Computed values

As measured, undoped CsCdCl3 (P63/mmc) has an optical gap of 4.75 eV (optical absorption). DD-RSH-CAM gives Pb substituting for Cd in cubic CsCdCl3 in Pm-3m (1 in 8) a calculated largest E_g near the Fermi energy of 5.133 eV and a calculated gap between the highest occupied and lowest unoccupied levels of 5.133 eV.
r2SCAN predicts that neutral interstitial C (C_i) in LaRhAl4Si2 in P4/mmm (vs. pure elements, 32 atoms/cell) has an E_form of 1.99 eV.
HISS predicts that a Ca2BiF(001) slab in P2_1/c (10.3-Å-thick slab) has a VBM depth below vacuum of 4.50 eV.
HSE06 gives a Co-for-Ni substitution (CoNi) (9-fold site) in a sheet of TaNi2Te3 (site fraction 1/12) (remark: doubtful: the result may have an error that comes from the set-up or the analysis) a vacuum work function of 4.83 eV.
SCAN predicts that Yb2Sn in P63/mmc has a density of states N(E) averaged over approximately E_F ± 0.4 eV of 0.149 states/eV per atom.
r2SCAN+D3(BJ)-ATM predicts that TiIrCuAl in F-43m has a heat of formation of -0.73 eV/atom.
MACE-MPA-0 (machine-learned potential) predicts that Pt5Ni in Pm has an incompressibility of 225 GPa.
mBEEF gives Ca2NiAuN in P4/mmm a density of states N(E) averaged over approximately E_F ± 0.4 eV of 0.464 states/eV per atom.
PBEsol predicts that a (110)-oriented slab of MgSc3Ir2 (~9 Å thick, indexed on the ordered crystal's axes) has a vacuum work function of 3.74 eV.
r2SCAN+D3(BJ)-ATM gives ScPd2In7 in I4/mmm a density of states N(E) averaged over approximately E_F ± 0.4 eV of 0.325 states/eV per atom.
PET-OMat-S (machine-learned potential) gives a Si-for-As substitution (SiAs) (site 1 of 3) in In3Ga2AlAs6 in P1 (site fraction 1/18) a substitution energy E_sub of 1.17 eV.
PBEsol predicts that a vanadium-for-Al substitution in NiAl2O4 in I4_1/amd (site fraction 1/8) (remark: doubtful) has a density of states N(E) averaged over approximately E_F ± 0.4 eV of 0.469 states/eV per atom, a near-E_F spin polarization of -99.94 %, a net spin magnetic moment per cell of 6 μB and a maximum local spin moment of 1.458 μB.
PET-OMAD-S (machine-learned potential) gives a Ru2PtAg(11-20) slab in R3m (6.8-Å-thick slab) a surface energy σ of 2.36 J m⁻².
r2SCAN gives Sc5Te3 in P6_3/mcm a length of lattice vector a of 8.526 angstrom and a cell parameter along the c axis of 5.780 angstrom.
mBEEF predicts that neutral interstitial H (H_i) in Ta3Mo5 in Im-3m (32-atom supercell, Ta-rich conditions) (remark: doubtful: it includes the strain energy of another functional's geometry) has an E_form of 0.18 eV.
PBEsol gives a F-for-N substitution (FN) (next to 6 Zr) in ordered Hf0.25Zr0.75N in P4/mmm (site fraction 1/16) a substitution energy E_sub of 0.68 eV.
HISS predicts that Pd5SnTe2 in I4/mmm has a calculated electronic band gap of 0.00 eV.
PET-OMat-S (machine-learned potential) predicts that Sc4RhCu2Ga in R-3m has a G_VRH of 40.49 GPa, an E_VRH of 106.3 GPa, a single-crystal elastic constant C11 of 154.0 GPa, a single-crystal elastic constant C12 of 72.97 GPa, a single-crystal elastic constant C13 of 56.08 GPa and a single-crystal elastic constant C33 of 172.1 GPa.
PBEsol gives ScAuAgGa in F-43m a density of states N(E) averaged over approximately E_F ± 0.2 eV of 0.373 states/eV per atom, an average Fermi velocity of 6.499 10⁵ m/s, a G_VRH of 19.14 GPa, an E_VRH of 54.44 GPa, a single-crystal elastic constant C11 of 121.0 GPa and a single-crystal elastic constant C12 of 113.8 GPa.
r2SCAN predicts that Sr2Ni3RuGe4 in C222 has a density of states N(E) averaged over approximately E_F ± 0.4 eV of 0.508 states/eV per atom.
HSE06 gives a Mg3SSe2(100) slab in Immm (9.5-Å-thick slab) a VBM depth below vacuum of 5.41 eV.
r2SCAN gives YLuZr2Co2Ni2Al2 in Pmm2 a heat of formation of -0.43 eV/atom.
PBEsol gives a V2RhGa(100) slab in I4/mmm (6.2-Å-thick slab) a vacuum work function of 4.63 eV.
MS2 predicts that Cs2TaBr4I2 in I4/mmm has a density of states N(E) averaged over approximately E_F ± 0.4 eV of 0.799 states/eV per atom.
BEEF-vdW predicts that an In5Ge(100) slab in Cmmm (10.6-Å-thick slab) (remark: doubtful: it includes the strain energy of another functional's geometry) has a surface energy σ of 0.28 J m⁻².
HSE06 predicts that the (100) surface of Cr3Rh4 in I4/mmm (3.9 Å film) has a density of states N(E) averaged over approximately E_F ± 0.2 eV of 0.824 states/eV per atom.
N12 gives Co2NiCuAl4 in Pmm2 a density of states N(E) averaged over approximately E_F ± 0.4 eV of 0.418 states/eV per atom.
HISS+SOC gives an ordered Hg0.2Zn0.8S0.6Se0.4(100) slab in Imm2 (7.9-Å-thick slab) a calculated min. direct gap of 2.834 eV.
PBEsol gives a neutral Rh-on-Ca antisite defect (RhCa) in Ca2Rh6B in Fm-3m (36 atoms per supercell) a density of states N(E) averaged over approximately E_F ± 0.4 eV of 0.858 states/eV per atom.
HSE06 predicts that the (010) surface of In2AlP3 in Cm (6.1 Å film) has a calculated min. direct gap of 1.387 eV.
HSE06 gives Hf4Zr4Ir4CoNi3 in P-43m a heat of formation of -0.75 eV/atom.
PBEsol gives Ag substituting for Au in B11 TiAu in P4/nmm (6.25% Ag) a density of states N(E) averaged over approximately E_F ± 0.4 eV of 0.590 states/eV per atom.